Computed values

When MoCo4Cu [I422] is calculated with r²SCAN (remark: doubtful: two programs disagree under PBEsol), the 589 nm refractive index is 4.019, the extinction coefficient at 589 nm is 3.926 and the extinction coefficient at 193 nm is 2.302. We ran LDA on BiInF₆ [R-3] and found that its effective mass of electrons is 0.65 mₑ. When La₃CuZrS₇ [P6₃] (under biaxial strain of +1.2% in the (10-10) plane) is calculated with r²SCAN, the m_h* (harmonic average over directions) is 1.738 mₑ, the strain energy per atom is 1.499 meV/atom and the mean in-plane stress σ_∥ (positive = tensile) is 0.817 GPa. When CaCoPtSi₂ [I-4m2] is calculated with r²SCAN, the single-crystal elastic constant C13 is 84.20 GPa, the single-crystal elastic constant C33 is 211.9 GPa, the single-crystal elastic constant C44 is 77.65 GPa, the maximum site-projected spin moment is 1.012 μ_B, the ν (Hill average) is 0.255 and the polycrystalline longitudinal sound velocity is 5.408 km/s. We ran SOGGA on Pd₅Mn [Cmmm] and found that its calculated E_gap is 0.00 eV. When VIr₇ [P-6m2] is calculated with GGA-PBEsol, the V/N is 13.9 Å³ per atom. When Ta2WFe [P4/mmm] (spins alternating (110) planes) is calculated with HSE, the magnetization M is 0.09 Bohr magnetons per atom. When MgHfO₃ [P4mm] is calculated with GGA-PBEsol, the ε_s is 28.5. We ran GLLB-SC on tetragonal perovskite SrHfO₃ (P = 3 GPa) and found that its calculated minimum direct band gap is 7.301 eV. In the lab, SrHfO3 (Pnma) shows a band gap of 6.1 eV (film, spectroscopic ellipsometry). We ran HSE on PtS2O8 [C2/m] and found that its strong-absorption onset (α = 10 μm⁻¹) is 4.030 eV, its reflectance R at λ = 589 nm is 11.15 %, its 589 nm refractive index is 2.002, its extinction coefficient at 589 nm is 0.000, its 193 nm refractive index is 1.431 and its extinction coefficient at 193 nm is 0.493. When C₁₆H₁₂N₈Se₂ [P-1] is calculated with HSE06+D3 (remark: doubtful), the m_h* (harmonic average over directions) is 3.866 mₑ. We ran TASK on ordered GaP₀.₄As₀.₄Sb₀.₂ [C2] (remark: doubtful) and found that its effective mass of electrons is 0.18 mₑ.